Within DFT-r2SCAN, O substituting for N (next to 4 Sc and 2 Y) in YSc4N5 (space group I4/m) (20% O) is found to have a theoretical largest spacing between adjacent energy levels near the Fermi level of 0.806 eV and a theoretical HOMO-LUMO gap of 0.000 eV. yttrium dicarbide (YC2) (space group Immm) (with +1% equibiaxial strain applied parallel to (100)) was studied in DFT-r2SCAN, where its mean density of states in a window of roughly ±0.4 eV centred on EF equals 0.253 states/eV per atom. Within LAK, thallium arsenic selenide (Tl3AsSe3) (space group R3m) is found to have an atomic volume of 33.2 Å3/atom. Experimentally, Tl3AsSe3 (R3m) has a volume of 28.50 Å³/atom (diffraction). The (110) surface of MgAgAs-type ScAuSn (film 9.2 angstroms in thickness) was studied in DFT-PBE, where its electron work function equals 4.03 eV. The (100) surface of Hg4ZnTe5 (space group Imm2) (film 9.0 angstroms in thickness) was studied in PET-OMat-S+D3(BJ) (machine-learned potential), where its γ_surf equals 0.28 J/m². Within optB88-vdW, a (111) film of CoSi2 (about 9 Å thick, with Fe for the outermost Si) is found to have a mean density of states in a window of roughly ±0.2 eV centred on EF of 0.375 states/eV per atom, a spin polarization near EF of -7.69 % and a largest local spin magnetic moment μ_spin of 2.812 μ_B. Within PBE+D3(BJ), the neutral point defect v_Ag in AgScBr4 (space group R-3m) (24-site supercell) is found to have a mean density of states in a window of roughly ±0.4 eV centred on EF of 0.818 states/eV per atom. Within DFT-r2SCAN, the neutral point defect v_Mg (site 4 of 7) in Mg14MoGa (space group Amm2) (supercell size: 32 atoms, reference: pure elements) (remark: doubtful: it includes the strain energy of another functional's geometry) is found to have a formation energy E_f of 0.87 eV. Within DFT-r2SCAN, a neutral Zn-on-Hg antisite (next to 1 S and 3 Se) in Hg2Zn2S3Se (space group P3m1) (32-atom cell) is found to have an average nearest-neighbor outward relaxation at the defect site of -0.168 Å and a maximum host-atom displacement of 0.275 Å. Within DFT-PBE, the point defect Si_P in GaAlNP (space group Pmm2) (site fraction 1/8) is found to have a mean density of states in a window of roughly ±0.4 eV centred on EF of 0.150 states/eV per atom. Within DFT-PBEsol, the (11-20) surface of In2Al3P2As3 (space group R3m) (film 8.1 angstroms in thickness) is found to have a valence band maximum below the vacuum level of 5.34 eV. The point defect Te_Cl (site 3 of 3) in Na4AgCl5 (space group C2/m) (site fraction 1/15) was studied in r²SCAN+D4, where its total magnetization of the cell equals 1 μ_B and its largest local spin magnetic moment μ_spin equals 0.278 μ_B. The (11-20) surface of WC-type molybdenum phosphide (film 9.7 angstroms in thickness) was studied in DFT-r2SCAN, where its theoretical energy gap equals 0.00 eV. Experiment gives bulk MoP (P-6m2) a band gap of 0 eV (a metal, no gap). The point defect W_Nb (site 1 of 2) in TaNbSi4 (space group P2) (site fraction 1/6) was studied in DFT-PBEsol, where its mean density of states in a window of roughly ±0.4 eV centred on EF equals 0.313 states/eV per atom. Within PBE0@PBE, the (010) surface of tin monosulfide (SnS) (space group Pnma) (film 4.0 angstroms in thickness) is found to have a valence band maximum below the vacuum level of 5.94 eV. Experiment gives SnS (Pnma) an ionisation energy of 4.71 eV (single crystal, 300 K, XPS). Within DFT-r2SCAN, the (001) surface of titanium (Ti) (space group Fm-3m) (film 6.2 angstroms in thickness) is found to have an electron work function of 3.95 eV. As measured, Ti (P63/mmc) has a work function of 4.33 eV. The (010) surface of Ga3AlP2As2 (space group Cm) (7.9 Å film) was studied in RPBE, where its valence band maximum below the vacuum level equals 5.10 eV. Ti3CrFe4S8 (space group P-3m1) was studied in DFT-PBE, where its formation energy equals -0.76 eV/atom. Within rev-vdW-DF2, a sheet of HfTiS2Se2 (space group Pm) (1 ML) is found to have an energy of cleavage of 0.36 J/m². The (010) surface of copper dialuminide (CuAl2) (space group Cmmm) (film 11.6 angstroms in thickness) was studied in DFT (LDA) (remark: doubtful: it includes the strain energy of another functional's geometry), where its γ_surf equals 1.33 J/m². Within DFT-PBEsol, a (110) film of indium nitride (InN) (about 11 Å thick, with aluminum in place of the outermost indium) is found to have a valence band maximum below the vacuum level of 5.29 eV. Within HSE06@PBE, the (10-10) surface of AlGa5N6 (space group P31m) (film 4.8 angstroms in thickness) is found to have a valence band maximum below the vacuum level of 6.40 eV. The point defect As_S (site 1 of 2) in Pt4S2Se5Te (space group Cm) (doped with 25% arsenic) was studied in r²SCAN+rVV10, where its mean density of states in a window of roughly ±0.4 eV centred on EF equals 0.207 states/eV per atom. The (110) surface of WGeSi (space group I4mm) (4.6 Å film) was studied in rev-vdW-DF2 (remark: doubtful: it includes the strain energy of another functional's geometry), where its γ_surf equals 2.07 J/m². The neutral point defect Al_Ga in β-GaAlO3 (supercell size: 30 atoms, reference: pure elements) was studied in optB88-vdW (remark: doubtful: it includes the strain energy of another functional's geometry), where its formation energy E_f equals -3.50 eV. Within DFT-PBE, MgPtHgSi (space group P63mc) is found to have a lattice parameter along the a axis of 4.324 Å and a lattice constant c of 9.026 Å. The point defect Br_S in 2H-LiNbS2 (doped with 25% bromine) was studied in DFT-PBE, where its lattice parameter along the a axis equals 3.371 Å, its lattice constant c equals 13.67 Å, its average distance from the dopant site to its 6 nearest neighbors equals 2.836 Å and its ΔV_atom/V_atom equals 5.916 %. Within PET-OMat-S (machine-learned potential), Ti4CN3 (space group P4/mmm) is found to have an atomic volume of 9.8 Å3/atom. Within DFT-PBEsol, WMo3Co4 (space group P-6m2) is found to have a spin polarization near EF of -10.30 %. Within CHGNet 0.3.0 (machine-learned potential), α-quartz SiO2 (space group P3221) is found to have an atomic volume of 13.8 Å3/atom. In the lab, it shows a volume of 12.55 Å³/atom (diffraction). Within HSE06@PBE, W substituting for Mo (site 1 of 4) in Mo4S5Se3 (space group P3m1) (1 in 12) is found to have a theoretical largest spacing between adjacent energy levels near the Fermi level of 0.866 eV and a theoretical HOMO-LUMO gap of 0.866 eV. Within DFT-PBE, a sheet of Hf3S5Te (remark: doubtful) is found to have a valence band maximum below the vacuum level of 5.13 eV.